Computed values

We ran r2SCAN on orthorhombic Fe$_5$Ni$_3$ in No. 65 and found that its calculated energy band gap is 0.00 eV. We ran r2SCAN on orthorhombic Y$_3$Ga$_4$ in No. 71 and found that its calculated energy band gap is 0.00 eV. We ran HSE06 on monoclinic gallium tantalate in No. 12 and found that its calculated energy band gap is 5.80 eV. When GaTaO4 (P2/c) is measured, the band gap is 4.61 eV (powder, diffuse reflectance). We ran HSE06 on Ag7TaS6 in Pc and found that its calculated energy band gap is 1.69 eV.